Formula  Space group  System  Functional  Remark  Result  observed
NiAs-type SnCu  -  +1.5% shear strain between [0001] and [11-20]  PET-OMAD-S (machine-learned potential)  -  lowest optical phonon at the zone centre (negative if imaginary) 113.6 cm⁻¹  -
barium radium palladium oxide BaRa$_3$Pd$_2$O$_6$  C2  -  hybrid DFT (HSE06)  -  computed band gap 1.54 eV  -
CsRbTeF6  P3  -1% biaxial strain in the (0001) plane  vdW-DF3-opt1  doubtful: it relaxed to a cell whose proportions differ from the given one's by over 8%  computed band gap 3.82 eV  -
Cd$_2$Sn$_2$AsSb$_3$  C2  -  hybrid DFT (HSE06)  -  volume 33.0 Å³/atom  -
Sr$_2$SeF$_2$  I4/mmm  -  PET-MAD-S 1.6+D3(BJ) (machine-learned potential)  -  shear modulus (Hill average) 31.57 GPa; Young's modulus (Hill average) 79.38 GPa; elastic constant C11 128.8 GPa; elastic constant C12 6.67 GPa; elastic constant C13 26.69 GPa; elastic constant C33 113.0 GPa  -
ordered Zr$_{0.25}$Ti$_{0.75}$S$_2$  R$\bar{3}$m  -  GFN1-xTB (tight binding)  doubtful: the gap is so narrow that the bands may be inverted  electron effective mass 1.34 m_e  -
Pt-Ag-Cu compound Pt$_3$Ag$_2$Cu  P$\bar{3}$m1  -  hybrid DFT (HSE06)  -  density of states within about 0.2 eV of the Fermi level 0.301 states/eV per atom  -
mercury zinc sulfide HgZn$_2$S$_3$  P6$_3$mc  -  DFT (r2SCAN)  -  electron effective mass 0.15 m_e  -
copper magnesium aluminum telluride CuMg$_2$AlTe$_4$  I$\bar{4}$2m  -  DFT (PBEsol)  -  volume 29.9 Å³/atom  -
ordered Ga$_{0.2}$Al$_{0.8}$As  R3m  -  DFT (PBEsol)  -  longitudinal speed of sound in a polycrystal 5.582 km/s; transverse speed of sound in a polycrystal 3.163 km/s; elastic Debye temperature 369.2 K  -
titanium tantalum antimonide Ti$_5$TaSb$_2$  P$\bar{4}$m2  -  rev-vdW-DF2  -  formation energy -0.27 eV/atom  -
Mg$_2$SnSiAs$_4$  I$\bar{4}$  -  r²SCAN+D3(BJ)-ATM  -  volume 25.2 Å³/atom  -
palladium indium arsenide Pd$_5$InAs  P4/mmm  -  DFT (r2SCAN)  -  computed band gap 0.00 eV  -
lanthanum gold sulfide LaAuS$_2$  P2$_1$/m  +3.6% uniaxial strain along [100]  DFT (PBEsol)  -  computed smallest direct gap 1.346 eV  -
TiGeO$_4$  C222$_1$  -  HSE06+BSE  -  binding energy of the lowest direct exciton 2.196 eV; energy of the lowest bright exciton 4.175 eV; refractive index at 589 nm with excitons 1.773  -
V4CrMo3  Fmmm  -  DFT (r2SCAN)  without LO-TO splitting  highest zone-center phonon 309 cm-1  -
Mo-Ru-Ir-Rh compound Mo$_2$Ru$_3$Ir$_2$Rh  Amm2  -  DFT (PBEsol)  -  lowest optical phonon at the zone centre (negative if imaginary) 118.0 cm⁻¹; electron-phonon coupling constant λ 0.257; electrons' mean free path at 300 K 13.40 nm  -
Si4GeSn3  Amm2  -  HISS+SOC  -  electron effective mass 0.11 m_e  -
ordered In$_{0.8}$Al$_{0.2}$N  R3m  -  PET-OMAD-S (machine-learned potential)  -  elastic constant C44 46.32 GPa; Poisson's ratio (Hill average) 0.327; Vickers hardness (empirical estimate) 8.315 GPa; longitudinal speed of sound in a polycrystal 5.792 km/s; transverse speed of sound in a polycrystal 2.939 km/s; elastic Debye temperature 402.3 K  -
half-Heusler TiIrSb  -  -  DFT (PBEsol)  -  elastic constant C44 72.49 GPa; Poisson's ratio (Hill average) 0.328; longitudinal speed of sound in a polycrystal 4.984 km/s; transverse speed of sound in a polycrystal 2.520 km/s; elastic Debye temperature 315.4 K  -
Zr-Mo-Ru compound ZrMoRu  I4mm  -  PET-OMat-S (machine-learned potential)  -  formation energy -0.08 eV/atom  -
mercury telluride HgTe  P4$_2$/mnm  +1% biaxial strain in the (001) plane  DFT-LDA  -  lowest optical phonon at the zone centre (negative if imaginary) 11.08 cm⁻¹  -
Ag$_2$ZnSnS$_3$Se  P1  -  PET-MAD-S 1.6 (machine-learned potential)  without LO-TO splitting  highest zone-center phonon 320 cm-1  -
geikielite (MgTiO3)  R-3  -  MS1  -  volume 10.3 Å³/atom  volume = 10.26 Å³/atom (diffraction)
Ni-Zn compound Ni$_3$Zn  Pm$\bar{3}$m  on the lattice of Ni3Al  hybrid DFT (HSE06)  -  density of states within about 0.2 eV of the Fermi level 0.414 states/eV per atom; spin polarisation near the Fermi level -57.48 %; largest spin moment on one atom 0.585 μB  -
scandium titanium nitride ScTi$_2$N$_3$  P$\bar{3}$m1  -  PET-MAD-S 1.6 (machine-learned potential)  -  formation energy -2.09 eV/atom  -
Pb$_4$PtS$_4$Se  R$\bar{3}$m  -  DFT (PBEsol)  -  elastic constant C44 43.30 GPa; Poisson's ratio (Hill average) 0.405; longitudinal speed of sound in a polycrystal 3.219 km/s; transverse speed of sound in a polycrystal 1.285 km/s; elastic Debye temperature 151.2 K  -
scandium tantalum oxide ScTaO$_4$  I4$_1$md  -  DFT (r2SCAN)  -  formation energy -3.46 eV/atom  -
cesium yttrium mercury bromide CsYHgBr$_6$  P312  at 2 GPa  DFT-LDA  -  computed smallest direct gap 1.850 eV  -
Sc-Ni-Ga compound Sc$_2$Ni$_2$Ga  Immm  -  DFT (PBEsol)  -  volume 15.4 Å³/atom  -
Ta-W-Pd compound TaWPd$_6$  Cmmm  -  hybrid DFT (HSE06)  -  formation energy -0.35 eV/atom  -
Hf-Ti-W-Cu compound HfTiWCu  Imm2  -  AM05  -  density of states within about 0.4 eV of the Fermi level 0.755 states/eV per atom  -